{"formula": "rhombohedral Al1 In1 Mg1 O4", "sg": "#160", "xc": "PBEsol", "lowest zone-centre optic mode frequency (negative when imaginary) [1/cm]": 117.6, "directionally averaged lattice thermal conductivity κL at 300 K [W/m·K]": 22.90, "κ_lat ⊥ c at 300 K [W/m·K]": 26.09, "lattice thermal conductivity in the c direction at 300 K [W/m·K]": 16.51, "isotropic average of the lattice thermal conductivity tensor at 300 K in the absence of isotopic disorder [W/m·K]": 23.04, "relative permittivity εr (electronic contribution, averaged over directions)": 3.642}
{"formula": "2H-SnS2", "sg": "P-3m1", "case": "at 0.5 GPa", "xc": "PBEsol on HSE06 bands with spin–orbit coupling", "isotropically averaged electron mobility μe at 300 K [cm²/Vs]": 87.06, "basal-plane electron mobility at 300 K [cm²/Vs]": 89.03, "c-axis electron mobility at 300 K [cm²/Vs]": 83.11, "directionally averaged hole mobility at 300 K [cm²/Vs]": 22.31, "hole mobility within the (001) plane at 300 K [cm²/Vs]": 7.447, "hole mobility along the c axis at 300 K [cm²/Vs]": 52.02, "observed": "SnS2 (P-3m1): electron mobility 46 cm²/(V s) (single crystal, 298 K, n-type, vapor transport, annealed 500 C in <1 atm sulfur); SnS2 (P-3m1) at ambient pressure: electron mobility 51.5 cm²/(V s) (295 K, Hall mobility, highest value in a review's table), electron mobility 50 cm²/(V s) (single crystal)"}
{"formula": "galena (lead sulphide)", "sg": "#225", "case": "at 1 GPa", "xc": "LDA", "volume [A^3/atom]": 24, "observed": "PbS (Fm-3m) at ambient pressure: volume 25.86 Å³/atom (120 K, diffraction)"}
{"formula": "h-ScN", "sg": "P63/mmc", "xc": "PET-MAD-S 1.6 (machine-learned potential)", "GH [GPa]": 67.92, "Hill-averaged Young's modulus [GPa]": 177.8, "Poisson's ratio (Voigt–Reuss–Hill average)": 0.309}
{"formula": "trigonal B2 N1 P1", "sg": "#156", "case": "+1.5% biaxial strain in the (0001) plane, other dimensions held", "xc": "PBEsol", "calculated band gap Eg [eV]": 0.4}
{"formula": "rock-salt silver(I) chloride", "xc": "r²SCAN+D3(BJ)", "volume [A^3/atom]": 21, "observed": "volume 21.33 Å³/atom (diffraction)"}
{"formula": "zinc-blende boron monoarsenide", "case": "-1.5% uniaxial strain along [110]", "xc": "PET-MAD-S 1.6 (machine-learned potential)", "ΔE vs. the undeformed cell [meV per atom]": 2.856, "σ (uniaxial, tension positive) [GPa]": -4.476}
{"formula": "fcc aluminium", "case": "-1% uniaxial strain along [110]", "xc": "PBE", "DOS near EF (about ±0.2 eV) [states/eV per atom]": 0.380, "average Fermi velocity [10⁵ m/s]": 14.91, "polarization-averaged intraband plasma energy [eV]": 12.43, "orientation-averaged ρλ product [10⁻¹⁶ Ω m²]": 5.036, "observed": "unstrained Al (Fm-3m): plasma energy 14.9 eV, product of resistivity and mean free path 7.6 10⁻¹⁶ Ω m² (single crystal, by Fuchs' model, residual resistivity against thickness)"}
{"formula": "NiAs-type SnCu", "sg": "P63/mmc", "case": "+2% uniaxial strain along [0001]", "xc": "PBEsol", "volume [A^3/atom]": 18, "observed": "unstrained SnCu (P63/mmc): volume 19.33 Å³/atom (diffraction)"}
{"formula": "zinc-blende beryllium telluride", "xc": "GW (G0W0 from LDA)", "calculated band gap Eg [eV]": 2.8, "observed": "band gap 2.8 eV (zinc blende, 300 K, indirect, optical reflection)"}
{"formula": "trigonal ordered Mg0.5Zn0.5O", "sg": "#156", "case": "+3% uniaxial strain along [0001]", "xc": "PBEsol+D3", "volume [A^3/atom]": 12}
{"formula": "periclase (magnesia)", "case": "+2.4% biaxial strain in the (001) plane", "xc": "GW (G0W0 from PBE)", "calculated lowest direct band-gap energy E_dir [eV]": 6.717, "observed": "unstrained MgO (Fm-3m): band gap 7.8 eV (direct)"}
{"formula": "magnesium aluminum oxide spinel", "case": "-1.5% biaxial strain in the (001) plane", "xc": "TPSS", "volume [A^3/atom]": 9, "observed": "unstrained MgAl2O4 (Fd-3m): volume 9.87 Å³/atom (diffraction)"}
{"formula": "cubic aluminium arsenide", "case": "at 4 GPa", "xc": "PBEsol", "K0 [GPa]": 88, "observed": "AlAs (zincblende, F-43m) at ambient pressure: bulk modulus 77 GPa"}
{"formula": "B2 ScAg", "sg": "#221", "case": "+2% uniaxial strain along [001]", "xc": "PBEsol", "volume [A^3/atom]": 19, "observed": "unstrained ScAg (Pm-3m): volume 19.86 Å³/atom (diffraction)"}
{"formula": "tetragonal Al2 N1 P1", "sg": "#115", "xc": "PET-OMAD-S (machine-learned potential)", "vt (polycrystal) [km s⁻¹]": 4.857, "θD from the mean sound velocity [K]": 656.0}